DFT results

According to HSE06@PBE, an isolated sheet of PtSSe (remark: doubtful) has an IP of 6.09 eV.
At the LDA level, the ferroelectric NaNO2(010) surface (thickness t = 10.8 Å) shows an IP of 6.44 eV.
At the PBE level, the Zn3Hg2CdSe6(010) surface [Cm, monoclinic] (thickness t = 19.0 Å) shows an IP of 5.48 eV.
At the LDA level, the AlGaAs2(010) surface [Cm, monoclinic] (thickness t = 10.1 Å) shows an IP of 5.18 eV.
According to PBEsol, a (110) slab of ZnSe (around 10 angstroms thick, outermost selenium swapped out for oxygen) has an IP of 5.29 eV.
At the PBEsol+D3 level, the Zn5MgO6(10-10) surface [P31m, trigonal] (thickness t = 4.9 Å) shows an IP of 5.93 eV.
According to PBEsol+D3, the wurtzite MgSe(11-20) surface [P6_3mc, hexagonal] (thickness t = 6.3 Å) has an IP of 6.05 eV.
At the r2SCAN level, the brookite TiO2(010) surface [Pbca, orthorhombic] (thickness t = 4.6 Å) shows an IP of 8.48 eV. Experiment gives TiO2 (phase not stated) an ionisation energy of 7.3 eV.
According to PBEsol, the VInC2(11-20) surface [R3m, rhombohedral] (thickness t = 8.5 Å) has an IP of 4.15 eV.
At the PBEsol level, a (001) film of ZrTiO4 (about 8 Å thick ({001} on the underlying tetragonal axes)) shows an IP of 6.26 eV.
At the PBE level, the InScN2(11-20) surface [P3m1, trigonal] (thickness t = 3.6 Å) shows an IP of 4.50 eV.
At the PBEsol level, the cubic CdSe(110) surface [F-43m, cubic] (thickness t = 10.8 Å) shows an IP of 5.65 eV. Measurements on CdSe (wurtzite, P63mc) find an ionisation energy of 6.62 eV ((110) face, photothreshold).
At the r²SCAN+D4 level, the AlGaIn2P4(010) surface [Cm, monoclinic] (thickness t = 10.0 Å) shows an IP of 5.58 eV.
At the PBE level, the (110) surface of BN [F-43m] (8.9 Å film) shows an IP of 6.67 eV.
According to PBE, the (110) surface of anatase-type ZrO2 [I41/amd] (8.5 Å film) has an IP of 6.31 eV.
At the HSE06+D3(BJ) level, an isolated sheet of GeSSe [P3m1, trigonal] (3-layer) (remark: doubtful: the step to a band edge, which was taken from another method's bands, may not hold here) shows an IP of 5.78 eV.
According to r2SCAN, the Cd5S4Se(11-20) surface [R3m, rhombohedral] (thickness t = 6.2 Å) has an IP of 6.03 eV.
According to PBE, an isolated sheet of WSSe [R3m, rhombohedral] (layer count 1) (remark: doubtful) has an IP of 5.75 eV.
At the LAK level, the half-Heusler CoTiSb(110) surface [F-43m, cubic] (thickness t = 12.5 Å) shows an IP of 4.41 eV.
At the HSE06 level, an isolated sheet of CdCl2-type CoCl2 (3-layer) shows an IP of 8.05 eV.
At the HSE06@PBE level, the HfO2(001) surface [Pbca, orthorhombic] (thickness t = 10.1 Å) shows an IP of 8.38 eV.
At the r2SCAN level, an isolated sheet of WS2 [P6_3/mmc, hexagonal] (layer count 1) shows an IP of 5.90 eV. When WS2 (R3m) is measured, the ionisation energy is 5.74 eV (film, 1 layer).
According to r2SCAN, the Pb2SSe(11-20) surface [P3m1, trigonal] (thickness t = 5.0 Å) has an IP of 4.67 eV.
According to PBE, the AlGa2As2Sb(100) surface [I-4m2, tetragonal] (thickness t = 6.3 Å) has an IP of 4.79 eV.